When SnO2 (P42/mnm) is measured, the shear modulus is 98 GPa (polycrystal, ultrasonic) and the Young's modulus is 263 GPa (298 K). With r2SCAN+U, we obtain for cassiterite (tin(IV) oxide) a modulus of rigidity (G) of 99 GPa and a Young's modulus of 255 GPa.
Calculations on AlHf2N MAX phase with r2SCAN yield a modulus of rigidity (G) of 120 GPa and a Young's modulus of 290 GPa.
With r2SCAN, we obtain for tetragonal Ga2Nb3 (space group P4/mbm, #127) a modulus of rigidity (G) of 107 GPa and a Young's modulus of 268 GPa.
When Ta0.6W0.4 (alloy, Im-3m) is measured, the Young's modulus is 290 GPa (polycrystal, powder metallurgy, read from smoothed curve). Calculations on Ta3W2 (space group I4/mmm) with r2SCAN yield a modulus of rigidity (G) of 64 GPa and a Young's modulus of 177 GPa.
Calculations on tetragonal IrZn4Cd11Te16 (space group I-42m, #121) with r2SCAN+rVV10 yield a modulus of rigidity (G) of 16 GPa and a Young's modulus of 43 GPa.
Calculations on hexagonal Ni6La2Ca (space group P6/mmm, #191) with r2SCAN yield a modulus of rigidity (G) of 33 GPa and a Young's modulus of 88 GPa.
With r2SCAN+rVV10, we obtain for orthorhombic Bi2MgCa2 (space group Cmc2_1, #36) a modulus of rigidity (G) of 21 GPa and a Young's modulus of 52 GPa.
With r2SCAN, we obtain for cubic PbZrO3 (space group Pm-3m) a modulus of rigidity (G) of 85 GPa and a Young's modulus of 219 GPa.
Calculations on tetragonal In2Ba3O5Te (space group P4/mmm, #123) with r2SCAN yield a modulus of rigidity (G) of 40 GPa and a Young's modulus of 103 GPa.
Calculations on orthorhombic Fe4MnSi3 (space group Cmcm, #63) with r2SCAN yield a modulus of rigidity (G) of 94 GPa and a Young's modulus of 239 GPa.
Calculations on YAsTe (space group Pnma) with r2SCAN+D4 yield a modulus of rigidity (G) of 47 GPa and a Young's modulus of 116 GPa.
With r2SCAN, we obtain for triclinic InZn3AgS5 (space group P1, #1) a modulus of rigidity (G) of 26 GPa and a Young's modulus of 69 GPa.
Calculations on rhombohedral Bi2TeS2 (space group R3m, #160) with r2SCAN+rVV10 yield a modulus of rigidity (G) of 21 GPa and a Young's modulus of 52 GPa.
Calculations on cubic Al2PdLi (space group Fm-3m, #225) with PBEsol yield a modulus of rigidity (G) of 60 GPa and a Young's modulus of 153 GPa.
With r2SCAN, we obtain for Pd15PtBi4 (space group P4/mmm) a modulus of rigidity (G) of 43 GPa and a Young's modulus of 119 GPa.
Calculations on monoclinic Ga3ZnCu6 (space group P2_1/m, #11) with r2SCAN yield a modulus of rigidity (G) of 53 GPa and a Young's modulus of 140 GPa.
Calculations on hexagonal Ta2CAs (space group P6_3/mmc, #194) with r2SCAN yield a modulus of rigidity (G) of 138 GPa and a Young's modulus of 346 GPa.
Calculations on CaZn2 (space group Imma) with r2SCAN yield a modulus of rigidity (G) of 27 GPa and a Young's modulus of 70 GPa.
With r2SCAN, we obtain for orthorhombic Zn4CdO5 (space group Cmc2_1, #36) a modulus of rigidity (G) of 35.3 GPa and a Young's modulus of 97.8 GPa.
Calculations on C15b Ni4MgY with r2SCAN yield a modulus of rigidity (G) of 63 GPa and a Young's modulus of 163 GPa.
Calculations on monoclinic Ga2Na2S3 (space group C2/m, #12) with r2SCAN+rVV10 yield a modulus of rigidity (G) of 27 GPa and a Young's modulus of 65 GPa.
With r2SCAN+rVV10, we obtain for orthorhombic InSr3P3 (space group Pnma, #62) a modulus of rigidity (G) of 28 GPa and a Young's modulus of 70 GPa.
Calculations on tetragonal ZrY4N5 (space group I4/mmm, #139) with r2SCAN yield a modulus of rigidity (G) of 137 GPa and a Young's modulus of 329 GPa.
With r2SCAN+rVV10, we obtain for tetragonal TlCl2 (space group I4_1/a, #88) a modulus of rigidity (G) of 5 GPa and a Young's modulus of 14 GPa.